Task: estimate the GW (G₀W₀@PBE) result for rutile TiO2 (uniaxially strained by -1% along [001]).
Answer: computed E_gap 3.2 eV
In the lab, unstrained TiO2 (rutile, P42/mnm) shows a band gap of 3.0 eV (direct).

Task: estimate the MACE-MPA-0 (machine-learned potential) result for β-Li3N.
Answer: volume per atom 9 Å3/atom
In the lab, Li3N (P6/mmm) shows a volume of 11.36 Å³/atom (diffraction).

Task: estimate the PBEsol result for orthorhombic FeCo [Imma, No. 74] (-0.8% (001) biaxial strain).
Answer: magnetic moment 2.1 μ_B/atom
Measurements on unstrained FeCo (CuZn type, Pm-3m) find a saturation moment per atom of 2.35 μB (0 K, ordered state).

Task: estimate the PBEsol result for zinc-blende ZnSe [F-43m] (+3.6% biaxial strain in the (001) plane).
Answer: volume per atom 23 Å3/atom
In the lab, unstrained ZnSe (F-43m) shows a volume of 22.55 Å³/atom (diffraction).

Task: estimate the optB88-vdW result for orthorhombic ordered LaCl1.5I1.5 [Amm2, No. 38] (uniaxially strained by -1.5% along [100]).
Answer: computed lowest direct bandgap 1.887 eV

Q: What does PET-OMAD-S (machine-learned potential) give for Cd4SSeTe2 [Pm] (at 0.5 GPa)?
A: The volume per atom is 30 Å3/atom.

Task: estimate the PET-OMat-S (machine-learned potential) result for hexagonal ordered Hf0.25Zr0.75N [P-6m2, No. 187].
Answer: compression modulus 234 GPa

Task: estimate the PBEsol result for rhombohedral Cu2Ni2Co [R-3m, No. 166] (-0.5% (0001) biaxial strain).
Answer: DOS within ~0.2 eV of E_F 0.958 states/eV per atom, spin polarization around the Fermi energy -64.00 %, largest local spin magnetic moment μ_spin 1.642 μ_B, elastic strain energy 0.776 meV atom⁻¹ and mean biaxial stress (tension positive) -2.210 GPa